Calculations on W4Ta (R-3m) with DFT (PBEsol) yield a DOS near EF (about ±0.2 eV) of 0.388 states/eV per atom.
With DFT (PBE), we obtain for PdNiGeSi (Pm) (+4.5% (001) biaxial strain, out-of-plane dimension fixed) a DOS near EF (about ±0.2 eV) of 0.276 states/eV per atom, an energy relative to the unstrained structure of 49.46 meV per atom and an average of the two in-plane principal stresses (tension taken as positive) of 10.63 GPa.
With PET-OMAD-S (machine-learned potential), we obtain for ZrAgZnC2 (I-4m2) (-1.6% biaxial strain parallel to (001)) a lowest Γ-point phonon frequency excluding acoustic modes (imaginary reported as negative) of 66.88 1/cm.
Calculations on a sheet of Nb2CO2 with rSCAN yield a DOS near EF (about ±0.2 eV) of 0.190 states/eV per atom.
Calculations on a two-dimensional crystal of As2ScSbSe2Te4 with DFT (PBE) (remark: doubtful) yield an electron affinity of 4.80 eV.
With SevenNet-l3i5+D3(BJ) (machine-learned potential), we obtain for AlBNP (R3m) a volume per atom of 11.1 Å^3/atom.
Calculations on Zn2SnGeO6 (R3) with RPBE yield a CBM effective mass of 0.20 m_0.
Calculations on SnGeSi2O8 (Pmmm) (ε = +1.5% along [010], all other strain components zero) with DFT (PBEsol) yield a CBM effective mass of 0.28 m_0.
Calculations on GaAl5Sb6 (Cm) with r2SCAN meta-GGA yield a volume per atom of 29.4 Å^3/atom.
With HSE06@PBE, we obtain for Zn2SSe (P3m1) (uniaxial strain ε = -0.5% along [0001]) a calculated bandgap of 2.53 eV.
Calculations on Mg3Sn (Pm-3m) with MACE-MPA-0 (machine-learned potential) yield a lowest Γ-point phonon frequency excluding acoustic modes (imaginary reported as negative) of 119.0 1/cm.
With r2SCAN meta-GGA, we obtain for Hf5CuSn3 (P6_3/mcm) (+2% biaxial strain parallel to (0001)) a volume per atom of 21.0 Å^3/atom.
With DFT (PBEsol), we obtain for Hf2ZrNbN4 (Pmm2) (remark: doubtful: it includes the strain energy of another functional's geometry) a formation energy from the elements of -1.78 eV atom⁻¹.
Calculations on FeCoPt2B4 (Pm) (+0.8% biaxial strain parallel to (100)) with DFT-LDA yield an energy relative to the unstrained structure of 1.294 meV per atom and an average of the two in-plane principal stresses (tension taken as positive) of 2.689 GPa.
With DFT (PBEsol), we obtain for Mg3BiPAs2 (P-6m2) (at 2 GPa) a lowest Γ-point phonon frequency excluding acoustic modes (imaginary reported as negative) of -43.61 1/cm.
Calculations on CsRbCl2 (P4/mmm) with SevenNet-l3i5+D3(BJ) (machine-learned potential) yield a volume per atom of 33.1 Å^3/atom.
With DFT (PBE), we obtain for Sr2TiTaO6 (P4/mmm) (-1.5% uniaxial strain along [100]) a volume per atom of 12.8 Å^3/atom.
With MACE-MPA-0 (machine-learned potential), we obtain for Cs6OCl4 (R-3c) (uniaxial strain ε = +2% along [0001]) an energy relative to the unstrained structure of 1.053 meV per atom and an applied uniaxial stress (σ > 0 for tension) of 0.413 GPa.
With DFT (PBE), we obtain for Y3Ga4N7 (C2/m) (remark: doubtful: it includes the strain energy of another functional's geometry) a formation energy from the elements of -0.71 eV atom⁻¹.
With DFT (PBE), we obtain for LiLaSn2O6 (I-42m) a theoretical density of 6.089 g cm⁻³, an average distance from each atom to its closest neighbor of 2.151 Å, a length of lattice vector a of 5.642 Å, a c-axis length of 8.213 Å and an average distance from the Li site to its 8 nearest neighbors of 2.664 Å.
With GFN1-xTB (tight binding), we obtain for Mo2S3Se (Pmm2) (+3.6% (010) biaxial strain, out-of-plane dimension fixed) (remark: doubtful: it relaxed to a cell whose proportions differ from the given one's by over 8%) a hole effective mass (harmonic mean over directions) of 1.356 m_0, an energy relative to the unstrained structure of 25.52 meV per atom and an average of the two in-plane principal stresses (tension taken as positive) of 5.746 GPa.
With DFT-LDA, we obtain for Sr2Zr2Ni3O8 (I4/mmm) (remark: doubtful: it includes the strain energy of another functional's geometry) a formation energy from the elements of -2.22 eV atom⁻¹.
Calculations on In3ScN4 (Pm) with DFT (PBEsol) yield a volume per atom of 15.2 Å^3/atom.
Calculations on BaHfO2S (P4/mmm) (same cell size and shape as PbHfO2S) with DFT (PBEsol) (remark: doubtful) yield a hole effective mass (harmonic mean over directions) of 1.546 m_0.
Calculations on Ru7Ir3 (P-6m2) with DFT (PBEsol) yield a formation energy from the elements of 0.00 eV atom⁻¹.
With DFT-LDA, we obtain for stannite Cu2FeSnS4 (uniaxial strain ε = +3% along [110]) a volume per atom of 18.8 Å^3/atom. As measured, unstrained Cu2FeSnS4 (I-42m) has a volume of 19.91 Å³/atom (diffraction).
Calculations on antiperovskite Ca3NBi with DFT (PBEsol) yield a calculated bandgap of 0.34 eV.
With DFT (PBEsol), we obtain for LaBiAl2O6 (R32) (remark: without LO-TO splitting) a highest-frequency Γ mode without LO–TO splitting of 737 1/cm.
With DFT (PBE), we obtain for SnWO5 (Pm) (at 15 GPa) a volume per atom of 12.3 Å^3/atom.
With DFT (PBE), we obtain for PrNi6Sn4Si2 (P6/mmm) a formation energy from the elements of -0.36 eV atom⁻¹.
With DFT (PBEsol), we obtain for a two-dimensional crystal of ZrSSe (+1.6% equibiaxial in-plane strain) a hole effective mass (harmonic mean over directions) of 0.201 m_0, an energy relative to the unstrained structure of 5.150 meV per atom and an average in-plane stress σ2D (+ tensile, − compressive) of 1.315 N/m.
With PBEsol+D3(BJ), we obtain for Mg3Zn5O8 (P3m1) (ordered, space group P3m1, 38% unlike pairs) (remark: doubtful: it includes the strain energy of another functional's geometry) a total energy with respect to the P3m1 configuration with 25% unlike-atom pairs of -2.058 meV per atom.